Simulation summary

Bi2KRbSn2 [P3m1, no. 156], neutral Bi vacancy (VBi) (site 1 of 2), 24-atom simulation cell by TASK (remark: doubtful: the moment doesn't fit the electron count, so bands are partly filled on this k-mesh) -> theoretical electronic gap between occupied and empty levels 0.000 eV
NiRhTaZn [I-4m2, no. 119], (100) slab, 5.8 Å thick film by DFT-PBEsol -> electronic DOS in a window of about ±0.2 eV centered on the Fermi energy 0.796 states/eV per atom
AuCdKS2 [P2/c, no. 13], (010) slab, 10.7 Å thick film by r²SCAN+rVV10 -> E_vac − E_VBM 5.2 eV
PuSbTe [P4/nmm, no. 129], (100) slab, 10.7 Å thick film by DFT-PBEsol -> average nearest-neighbor distance ⟨dNN⟩ 3.032 Å, distance between the top and bottom atomic planes of the slab 8.661 Å, minimum interatomic distance 2.993 Å
AsRuS [P2_1, no. 4] by mBJ -> theoretical energy band gap 1.3 eV [experiment: AsRuS (arsenopyrite type, P21/c): optical gap 1.2 eV (298 K, approximate, diffuse reflectance)]
Bi3IrO7 [Cmcm, no. 63], S-for-O substitution (SO) (site 2 of 4), 1/28 substitution by SevenNet-l3i5 (machine-learned potential) -> energy of substitution 2.5 eV
Br2Cl2H2LiRb [C2, no. 5] by DFT-r2SCAN -> bulk modulus 13 GPa
NbTe8Zr3 [R-3m, no. 166], Ta-for-Nb substitution (TaNb), 1/4 substitution by DFT-r2SCAN (remark: doubtful: it includes the strain energy of another functional's geometry) -> energy of substitution 0.3 eV
Br3InMg [Pnma, no. 62] by DFT-r2SCAN -> mean atomic volume 29 A^3/atom [experiment: volume 28.69 Å³/atom (diffraction)]
Ag2AuIn [I-4m2, no. 119], Hg-for-In substitution (HgIn), 1/8 substitution by DFT-r2SCAN (remark: doubtful: the k-mesh, or the interpolation on it, may be too coarse) -> lattice parameter a 4.196 Å, lattice parameter c 8.333 Å
W5Mo3 [P4/mmm], (110) surface, 6.7 Å film by DFT-PBEsol -> electron work function 4.8 eV
BeTe4Zn3 [P3m1, no. 156], Cl-for-Te substitution (ClTe) (site 3 of 4), 1/16 substitution by r²SCANh (remark: doubtful) -> net spin magnetic moment per cell 0.500 μB, maximum site-projected spin moment 0.053 μB
CoGe2Ir [Fm-3m, no. 225] by DFT-r2SCAN -> electronic DOS in a window of about ±0.4 eV centered on the Fermi energy 0.316 states/eV per atom, spin polarization near EF 22.10 %, maximum site-projected spin moment 1.530 μB
BiBr6CsSr [P312, no. 149], (11-20) slab, 15.3 Å thick film by DFT-HSE06 -> theoretical minimum direct energy gap 3.930 eV
magnesium acetylide (MgC2) [P4_2/mnm, no. 136], Te-for-Mg substitution (TeMg), 1/8 substitution by WC (remark: doubtful: it includes the strain energy of another functional's geometry) -> energy of substitution 4.8 eV
Br2ITi [Amm2, no. 38], neutral Br vacancy (VBr) (site 2 of 3), 32-atom simulation cell by DFT-r2SCAN -> theoretical largest gap near EF 0.454 eV, theoretical electronic gap between occupied and empty levels 0.000 eV
SiC [Cm], P substituting for Si (site 7 of 7), 14.3% P by DFT (LDA) -> electronic DOS in a window of about ±0.4 eV centered on the Fermi energy 0.088 states/eV per atom
Nb [Cccm], (001) surface, 7.2 Å film by HSE12s+SOC -> electronic DOS in a window of about ±0.2 eV centered on the Fermi energy 1.243 states/eV per atom
MgScZr [P4/nmm, no. 129], (100) slab, 8.0 Å thick film by DFT-r2SCAN -> electronic DOS in a window of about ±0.2 eV centered on the Fermi energy 1.225 states/eV per atom
MgHgZnS3 [P3m1], neutral Zn vacancy (site 2 of 2), 48-atom cell by DFT-r2SCAN -> average displacement of first-nearest-neighbor atoms away from the defect site 0.046 Å, greatest distance moved by any host atom 0.115 Å
GaSc3Zn2 [P-3m1, no. 164], neutral Zn antisite on the Ga site (ZnGa), 36-site supercell, all Δμ = 0 relative to the elemental phases by optPBE-vdW (remark: doubtful: it includes the strain energy of another functional's geometry) -> defect formation enthalpy ΔHf 0.5 eV
LaRuIn [P-62m] by vdW-DF-cx (remark: doubtful: it includes the strain energy of another functional's geometry) -> ΔHf -0.3 eV per atom
breyite (calcium metasilicate), Cu-for-Ca substitution (CuCa) (site 3 of 3), 1/6 substitution by DFT-HSE06 -> theoretical electronic gap between occupied and empty levels 3.888 eV, net spin magnetic moment per cell 1 μB, maximum site-projected spin moment 0.748 μB
Ag2Zn5Al [I4/mmm], neutral Ag-on-Al antisite, 32-atom cell by HSE12s -> electronic DOS in a window of about ±0.4 eV centered on the Fermi energy 0.232 states/eV per atom